First-principles data

| formula | symmetry | case | theory | volume [A^3/atom] | experiment |
|---|---|---|---|---|---|
| CuMnO3 | R3c, no. 161 | - | DFT (r2SCAN) | 9.5 | - |
| CdCl6Cs2Pt | I4/mmm, no. 139 | - | DFT (r2SCAN) | 30.0 | - |
| C2Na2 | Pa-3, no. 205 | - | DFT (r2SCAN) | 17.8 | C2Na2 (I41/acd): volume 18.29 Å³/atom (diffraction) |
| SnTi3 | Pm-3n, no. 223 | spin polarisation off | DFT (r2SCAN) | 17.9 | - |